In the lab, unstrained SrZrO3 (Pnma) shows a volume of 13.79 Å³/atom (diffraction). r²SCAN gives SrZrO3 (Pnma) (+2.4% uniaxial strain along [100]) an average volume per atom of 14.0 Å^3/atom.
PBEsol gives ordered In0.75Al0.25P0.5Sb0.5 (No. 6) an average volume per atom of 28.4 Å^3/atom.